Computed values

crystal & symmetry & system & method & remark & result & expt. \\
\hline
kesterite Cu2ZnSnSe4 & I-4 & Zr substituting for Cu (site 2 of 2), 1 in 10 & HSE06 & - & computed largest E$_{g}$ near the Fermi energy 0.488 eV; computed HOMO-LUMO energy gap ΔE$_{HL}$ 0.000 eV & undoped Cu2ZnSnSe4 (I-4): band gap = 1.0 eV \\
monoclinic Zn$_{2}$V$_{3}$O$_{8}$ & C2/m & neutral antisite vanadium on the Zn sublattice, cell size N$_{atoms}$ = 26 & HSE06 & - & computed largest E$_{g}$ near the Fermi energy 1.715 eV; computed HOMO-LUMO energy gap ΔE$_{HL}$ 1.715 eV; net magnetic moment of the simulation cell (spin only) 9 Bohr magnetons; max. atomic spin moment m$_{s}$ 1.217 Bohr magnetons & - \\
rhombohedral Sc$_{7}$NiCl$_{12}$ & R-3 & - & r2SCAN & - & computed largest E$_{g}$ near the Fermi energy 0.344 eV; computed HOMO-LUMO energy gap ΔE$_{HL}$ 0.251 eV & - \\
trigonal Al$_{2}$B$_{6}$N$_{5}$P$_{3}$ & P3m1 & - & r2SCAN+rVV10 & - & computed largest E$_{g}$ near the Fermi energy 0.391 eV; computed HOMO-LUMO energy gap ΔE$_{HL}$ 0.391 eV & - \\
monoclinic Tl$_{2}$Hg$_{3}$Se$_{4}$ & C2/c & - & HSE06 & - & computed largest E$_{g}$ near the Fermi energy 1.919 eV; computed HOMO-LUMO energy gap ΔE$_{HL}$ 1.919 eV & optical gap = 1.57 eV (at an unstated temperature) \\
cubic aluminum trifluoride & - & - & HSE06 & - & computed largest E$_{g}$ near the Fermi energy 10.12 eV; computed HOMO-LUMO energy gap ΔE$_{HL}$ 10.12 eV & AlF3 (R-3c): band gap = 11.0 eV (approximate value) \\
cubic perovskite strontium metasilicate & - & - & LDA & - & computed largest E$_{g}$ near the Fermi energy 2.874 eV; computed HOMO-LUMO energy gap ΔE$_{HL}$ 2.874 eV & - \\
trigonal ZrVI$_{6}$ & P-31m & Se substitutional on I, 1 of 18 replaced & HSE06+D3(BJ) & not the ground state & computed largest E$_{g}$ near the Fermi energy 1.589 eV; computed HOMO-LUMO energy gap ΔE$_{HL}$ 1.589 eV; net magnetic moment of the simulation cell (spin only) 8 Bohr magnetons; max. atomic spin moment m$_{s}$ 2.588 Bohr magnetons & - \\
Sn3O4 & P21/c & Ir substituting for Sn (6-fold site), 1 in 12 & r2SCAN+rVV10 & - & computed largest E$_{g}$ near the Fermi energy 0.894 eV; computed HOMO-LUMO energy gap ΔE$_{HL}$ 0.549 eV & Sn3O4 (P21/c): band gap = 2.46 eV (powder, nanostructure, UV-vis diffuse reflectance) \\
orthorhombic Mg$_{3}$CdSn$_{2}$O$_{8}$ & Imm2 & - & HSE06 & - & computed largest E$_{g}$ near the Fermi energy 3.734 eV; computed HOMO-LUMO energy gap ΔE$_{HL}$ 3.734 eV & - \\
GaAsS3Se & P1 & neutral Se-on-S antisite (site 3 of 3), 36-atom cell & HSE06 & - & computed largest E$_{g}$ near the Fermi energy 2.403 eV; computed HOMO-LUMO energy gap ΔE$_{HL}$ 2.403 eV & - \\
cubic Ba$_{2}$MgTeO$_{6}$ & Fm-3m & W substitutional on Te, 1 of 4 replaced & GW (G₀W₀@PBEsol) & - & computed largest E$_{g}$ near the Fermi energy 4.751 eV; computed HOMO-LUMO energy gap ΔE$_{HL}$ 4.751 eV & - \\
trigonal SrRhO$_{6}$I & P312 & neutral F interstitial, cell size N$_{atoms}$ = 27 & HSE06 & - & computed largest E$_{g}$ near the Fermi energy 2.098 eV; computed HOMO-LUMO energy gap ΔE$_{HL}$ 0.674 eV; net magnetic moment of the simulation cell (spin only) 1 Bohr magnetons; max. atomic spin moment m$_{s}$ 0.294 Bohr magnetons & - \\
tetragonal LiGaO$_{2}$ (lithium gallium oxide) & I-42d & neutral vacant O site, cell size N$_{atoms}$ = 32 & HSEsol & - & computed largest E$_{g}$ near the Fermi energy 3.945 eV; computed HOMO-LUMO energy gap ΔE$_{HL}$ 3.945 eV & undoped LiGaO2 (Pna21): band gap = 5.6 eV (powder, optical band gap) \\
YCuS2 & Pnma & As substituting for S (4-fold site), 1 in 16 & PBEsol & doubtful: the moment doesn't fit the electron count, so bands are partly filled on this k-mesh & computed largest E$_{g}$ near the Fermi energy 0.995 eV; computed HOMO-LUMO energy gap ΔE$_{HL}$ 0.000 eV & - \\
tetragonal MgCd$_{5}$Te$_{6}$ & P-4m2 & Cl substitutional on Te (site 1 of 3), 1 of 12 replaced & DD-r2SCANH & - & computed largest E$_{g}$ near the Fermi energy 1.526 eV; computed HOMO-LUMO energy gap ΔE$_{HL}$ 0.000 eV & - \\
rhombohedral LiFeO$_{3}$ & R-3 & Mn substitutional on Fe, 1 of 8 replaced & HSE06 & - & computed largest E$_{g}$ near the Fermi energy 1.715 eV; computed HOMO-LUMO energy gap ΔE$_{HL}$ 0.674 eV; net magnetic moment of the simulation cell (spin only) 1 Bohr magnetons; max. atomic spin moment m$_{s}$ 2.767 Bohr magnetons & - \\
tetragonal Cs$_{2}$SrCdAs$_{2}$ & P-4m2 & neutral antisite As on the Cd sublattice, cell size N$_{atoms}$ = 48 & HSE06 & - & computed largest E$_{g}$ near the Fermi energy 0.585 eV; computed HOMO-LUMO energy gap ΔE$_{HL}$ 0.585 eV; net magnetic moment of the simulation cell (spin only) 1 Bohr magnetons; max. atomic spin moment m$_{s}$ 0.254 Bohr magnetons & - \\
tetragonal InGaP$_{2}$ & P-4m2 & Te substitutional on P (next to 4 In), 1 of 12 replaced & r2SCAN+D3(BJ) & - & computed largest E$_{g}$ near the Fermi energy 1.068 eV; computed HOMO-LUMO energy gap ΔE$_{HL}$ 0.000 eV & undoped Ga0.5In0.5P (alloy, F-43m): band gap = 1.9 eV (298 K, direct, random alloy (disordered Ga/In)) \\
rhombohedral RbSr$_{2}$O$_{6}$I & R-3 & Se substitutional on I, 1 of 4 replaced & HSE06 & - & computed largest E$_{g}$ near the Fermi energy 3.220 eV; computed HOMO-LUMO energy gap ΔE$_{HL}$ 0.998 eV; net magnetic moment of the simulation cell (spin only) 1 Bohr magnetons; max. atomic spin moment m$_{s}$ 0.165 Bohr magnetons & - \\
cubic TiMnPtAl & F-43m & Ir substitutional on Pt, 1 of 8 replaced & HSE06 & - & computed largest E$_{g}$ near the Fermi energy 0.658 eV; computed HOMO-LUMO energy gap ΔE$_{HL}$ 0.658 eV; net magnetic moment of the simulation cell (spin only) 5 Bohr magnetons; max. atomic spin moment m$_{s}$ 4.314 Bohr magnetons & - \\
triclinic MgCd$_{6}$HgTe$_{8}$ & P1 & neutral vacant Te site (site 7 of 8), cell size N$_{atoms}$ = 32 & HSE06 & - & computed largest E$_{g}$ near the Fermi energy 1.473 eV; computed HOMO-LUMO energy gap ΔE$_{HL}$ 1.473 eV & - \\
Cu2ZnGeS3Te & Cm & Mn substituting for Cu, 1 in 8 & HSE06 & doubtful: the cell isn't fully relaxed & computed largest E$_{g}$ near the Fermi energy 0.897 eV; computed HOMO-LUMO energy gap ΔE$_{HL}$ 0.000 eV; net magnetic moment of the simulation cell (spin only) 4.75 Bohr magnetons; max. atomic spin moment m$_{s}$ 4.413 Bohr magnetons & - \\
monoclinic Cu$_{2}$CdSnSTe$_{3}$ & Cm & Se substitutional on Te (site 2 of 2), 1 of 12 replaced & HSE06 & doubtful & computed largest E$_{g}$ near the Fermi energy 0.770 eV & - \\
2H-WS2 & P63/mmc & - & DD-r2SCANH & - & computed largest E$_{g}$ near the Fermi energy 1.577 eV; computed HOMO-LUMO energy gap ΔE$_{HL}$ 1.577 eV & band gap = 1.4 eV (layered van der Waals crystal, 300 K, ionic liquid-gated ambipolar transistor transfer curves) \\
SiO2 & P6322 & Cr substituting for Si, 1 in 12 & DD-RSH-CAM & - & computed largest E$_{g}$ near the Fermi energy 9.308 eV; computed HOMO-LUMO energy gap ΔE$_{HL}$ 9.308 eV; net magnetic moment of the simulation cell (spin only) 2 Bohr magnetons; max. atomic spin moment m$_{s}$ 1.705 Bohr magnetons & undoped SiO2 (amorphous, fused silica): band gap = 9.0 eV (298 K) \\
beta-gallium(II) selenide & P6$_{3}$/mmc & vanadium substitutional on Ga, 1 of 16 replaced & DD-PBE0 & - & computed largest E$_{g}$ near the Fermi energy 1.426 eV; computed HOMO-LUMO energy gap ΔE$_{HL}$ 1.426 eV; net magnetic moment of the simulation cell (spin only) 2 Bohr magnetons; max. atomic spin moment m$_{s}$ 1.972 Bohr magnetons & undoped GaSe (P63/mmc): band gap = 2.0 eV \\
monoclinic K$_{2}$YScTe$_{4}$ & P2/m & P substitutional on Te (next to 3 K, 1 Sc and 2 Y), 1 of 16 replaced & HSE06 & - & computed largest E$_{g}$ near the Fermi energy 1.656 eV; computed HOMO-LUMO energy gap ΔE$_{HL}$ 0.000 eV & - \\
NaLiY2F8 & Cmcm & Cl substituting for F (next to 1 Na and 2 Y), 1 in 16 & r2SCAN & - & computed largest E$_{g}$ near the Fermi energy 7.210 eV; computed HOMO-LUMO energy gap ΔE$_{HL}$ 7.210 eV & - \\
tetragonal NaMnBi & P4/nmm & neutral H interstitial, cell size N$_{atoms}$ = 24 & HSE06 & - & computed largest E$_{g}$ near the Fermi energy 0.360 eV; computed HOMO-LUMO energy gap ΔE$_{HL}$ 0.000 eV & - \\
orthorhombic RbKAgP & Amm2 & Cs substitutional on Rb, 1 of 8 replaced & HSE06 & - & computed largest E$_{g}$ near the Fermi energy 1.708 eV; computed HOMO-LUMO energy gap ΔE$_{HL}$ 1.708 eV & - \\
MgZn4Te5 & I-4m2 & Al substituting for Zn (site 1 of 2), 1 in 12 & SOGGA & - & computed largest E$_{g}$ near the Fermi energy 1.171 eV; computed HOMO-LUMO energy gap ΔE$_{HL}$ 0.000 eV & - \\